DFT results

According to PET-OMat-S (machine-learned potential), antifluorite Cu2Te (at 9 gigapascals) (remark: without LO-TO splitting) has a highest phonon wavenumber at q = 0 (without LO–TO splitting) of 159 1/cm.
At the PBE level, Pb6S5Se in P-3m1 (remark: doubtful: it includes the strain energy of another functional's geometry) shows an E_f of -0.54 eV per atom.
According to r2SCAN, Ti2CuAl in Pmmm has a density of states within about 0.2 eV of the Fermi energy of 0.830 states/eV per atom and an average Fermi velocity of 3.599 10⁵ m/s.
At the PBEsol level, AlPO4 in I-4 (-2.25% biaxial strain in the (001) plane, other dimensions held) shows a lowest zone-centre optic mode frequency (negative when imaginary) of 131.6 1/cm.
According to r2SCAN, Ag3Cu3Sn2 in Pmm2 ((001) plane strained biaxially by -2%) (remark: doubtful) has a strain-induced change in total energy of 4.396 meV atom⁻¹.
According to MACE-MPA-0 (machine-learned potential), ordered Ge0.3Si0.7 in R3m (at 3 gigapascals) has a volume of 20.5 Å^3/atom.
According to MACE-MPA-0 (machine-learned potential), Ag2Ga2TeSe3 in Fmm2 has an E_f of -0.40 eV per atom.
At the PBEsol level, GdNi2Si2 in I4/mmm shows a density of states within about 0.2 eV of the Fermi energy of 0.668 states/eV per atom, a near-EF spin polarization of -11.97 % and a largest single-site spin moment (m_max) of 6.812 μB.
At the LDA level, orthorhombic SiSe2 (remark: doubtful: it relaxed to a cell whose proportions differ from the given one's by over 8%) shows a volume of 25.9 Å^3/atom. In experiments on it, the volume is 28.28 Å³/atom (diffraction).
At the non-SCC DFTB (tight binding) level, SiO2 in Pna2_1 (+1.6% [001] uniaxial strain) shows a volume of 14.1 Å^3/atom. Experiment gives unstrained SiO2 (P3221) a volume of 12.56 Å³/atom (298 K, diffraction).
At the RPBE level, TaNb2MoCo8 in R3m (+2% biaxial strain in the (0001) plane) shows a total magnetic moment per atom of 0.22 μB per atom.
At the r2SCAN+D3(BJ) level, a sheet of NaSbSeTe (+2.4% uniaxial strain along a shortest lattice vector, other dimensions held) shows a calculated energy band gap of 0.43 eV.
At the PBE level, SnGeS4 in Cmmm (remark: without LO-TO splitting) shows a highest phonon wavenumber at q = 0 (without LO–TO splitting) of 344 1/cm.
According to PET-OMAD-S (machine-learned potential), defect chalcopyrite CdGa2S4 in I-4 has a compression modulus of 40 GPa.
According to PBEsol, Al3As2Sb in P3m1 has a lowest zone-centre optic mode frequency (negative when imaginary) of 35.48 1/cm.
According to PBEsol, Ba2TiPbO6 in Fm-3m (remark: doubtful) has a hole conductivity effective mass (directional harmonic mean) of 1.094 m_0.
According to PBEsol, BaF2 in Fm-3m (using the SrF2 cell parameters) has an avg. NN distance rNN of 2.497 angstrom and an average distance from the Ba site to its 8 nearest neighbors of 2.497 angstrom.
According to WC, NiCu4 in R-3m has a density of states within about 0.2 eV of the Fermi energy of 0.471 states/eV per atom.
According to HSE06, a sheet of GeSc2Se4 (remark: doubtful) has an ionization potential (IP) of 5.22 eV.
At the PBE level, ordered Cd0.5Hg0.5Te in P-6m2 (relaxed from orthorhombic Amm2) shows a volume of 36.1 Å^3/atom.
According to PBEsol, Ta2O5 in C2/m has a calculated Eg (direct) of 3.298 eV. In experiments on Ta2O5 (Amm2), the band gap is 4.0 eV (powder, diffuse reflectance).
According to PBEsol+D3, Cu2GaAlTe4 in I-4 has a hole conductivity effective mass (directional harmonic mean) of 0.193 m_0.
According to LDA, SnPtS4 in P2/m ((100) plane strained biaxially by +2%) has a calculated Eg (direct) of 0.711 eV.
According to revPBE, AgAuSc2O4 in P-6m2 (using the AgAuIn2O4 cell parameters) has a calculated Eg (direct) of 2.311 eV.